Experiment gives In3Th (Pm-3m) a volume of 30.51 Å³/atom (diffraction). In₃Th in I4/mmm, no. 139 was studied in r2SCAN, where its volume equals 26.8 Å³ per atom.